DFT results

* Co3Ni (Pm-3m): the RPA on formation and cohesion (on r2SCAN's orbitals) RPA cohesive energy 4.25 eV/atom
* zinc blende CdS: the RPA on formation and cohesion (on r2SCAN's orbitals) RPA cohesive energy 2.65 eV/atom, ΔEf^RPA -0.779 eV/atom [measured: formation enthalpy = -148 kJ/mol (give or take 0.022, at 298 K, by oxide melt solution calorimetry); CdS (P63mc): cohesive energy = 2.84 eV per atom (heats of formation)]
* hexagonal Zr3Al3C5 (P6_3/mmc, no. 194): the RPA on formation and cohesion (on r2SCAN's orbitals) RPA cohesive energy 6.46 eV/atom
* monoclinic Li4(OH)3Br (P2_1/m, no. 11): the RPA on formation and cohesion (on r2SCAN's orbitals) RPA cohesive energy 3.64 eV/atom, ΔEf^RPA -1.71 eV/atom